DFT results

half-Heusler TiPdGe by SevenNet-0+D3(BJ) (machine-learned potential) -> compression modulus 141 GPa
MgYAlSn₂ in P3m1 by HSE03 -> compression modulus 56 GPa
NbAu4 in I4/m by PBEsol -> compression modulus 190 GPa
YZnAsS in R3̄m by PET-OMAD-S+D3(BJ) (machine-learned potential) -> compression modulus 76 GPa
zircon-type calcium chromate(VI), at p = 5 GPa by PBEsol -> compression modulus 106 GPa [observed: CaCrO4 (I41/amd) at ambient pressure: bulk modulus 103.7 GPa (powder, energy-dispersive X-ray diffraction in a diamond anvil cell)]
Nb2GaP in R-3m by PET-MAD-S 1.6 (machine-learned potential) -> compression modulus 130 GPa
CuInO₂ (copper indium oxide) in C2/m by r²SCAN -> compression modulus 140 GPa
cubic lithium zinc antimonide by PET-OMAD-S (machine-learned potential) -> compression modulus 52 GPa
In2Ga3BP6 in Pmm2 by PET-OMat-S (machine-learned potential) -> compression modulus 77 GPa
BaZn₂O₃ in Immm by rigid-ion Morse (force field) (remark: doubtful: it relaxed to a cell whose proportions differ from the given one's by over 8%) -> compression modulus 122 GPa
K₂SnHfSe₄ in P2/m by PBEsol -> compression modulus 38 GPa
Ba₆Sn₂PbGe₃ in C2 by PBEsol -> compression modulus 32 GPa
Pr₂Zn₂Al₄SiGe in Amm2 by PET-OMat-S (machine-learned potential) -> compression modulus 75 GPa
Ta2MoWC2 in P3m1 by MACE-MPA-0 (machine-learned potential) -> compression modulus 268 GPa
Nb₂W₂VC₅ in P3m1 by PBEsol -> compression modulus 331 GPa
Mg₂NiCu in Fm3̄m by PBEsol -> compression modulus 87 GPa